Calculated properties

BeMoO4 (I-4) by DD-r2SCANH with spin-orbit coupling -> lowest direct band-to-band transition energy minus band gap in DD-r2SCANH 0.19 eV
CsLiY2O4 (R3m, No. 160), element: Li, temperature: 600, vacancies: 2 by PET-MAD corrected by r2SCAN, by classical dynamics -> log₁₀ D_tr of Li (or upper bound) at 600 K for a vacancy fraction of 2% on its sublattice (classical MD, DFT-corrected potential) -5.20 cm²/s, base-10 logarithm of the partial ionic conductivity of lithium at 600 K with 2% of Li sites unoccupied (value or upper bound) -0.55 log₁₀ of S/cm, activation energy for Li diffusion with 2% Li vacancies from MD with a DFT-corrected potential 0.20 eV
tetragonal thallium indium ditelluride by r2SCAN+rVV10 -> atomic volume 33 Å^3/atom; vs measured: volume = 32.38 Å³/atom (diffraction)
YScNi2 (Fm-3m, No. 225) by PBE -> heat of formation -0.4 eV/atom
HgCdO2 (P63/mmc, No. 194) by r2SCAN+rVV10 -> total magnetic moment per atom 0.0 μ_B/atom
Cd2OCl2 (P-3m1, No. 164) by r2SCAN+rVV10 -> decomposition energy (negative if stable) 78 meV per atom
TaCo2Ni (R-3m) by r2SCAN (remark: the magnetic order is undecided) -> largest local moment 0.70 μ_B, magnetization 0.24 T, Fermi-level spin polarization magnitude 68 %, lowest energy among non-FM spin configurations, referenced to FM 1 meV per magnetic atom
thorium nitride iodide (ThNI) (R-3m, No. 166) by r2SCAN+rVV10 -> atomic volume 26 Å^3/atom
AlOBr (Pmmn) by HSE06+D3 -> total magnetic moment per atom 0.0 μ_B/atom
HfO2: polar orthorhombic HfO2 with 2 Si added, and 2 Hf and 1 O removed, in charge state +2, structure 26dfe8 by PBEsol -> relative energy (starting structure = 0) -0.81 eV
H3C-Si-CH2-Si-NH2 dimer configuration (strain ε = −1%) by r2SCAN ΔSCF with a full core hole -> ΔE_B(Si 2p) of the left atom 0.74 eV, Si 2p binding energy shift of the right atom 0.71 eV
LaCrGe3 (P63/mmc, No. 194), H_i by PBE -> binding energy of an extra hydrogen atom to the host lattice -0.74 eV, relaxation volume Ω_rel of an interstitial hydrogen atom 2.5 Å3, difference in total cell magnetic moment (with minus without one interstitial H atom) -0.72 μ_B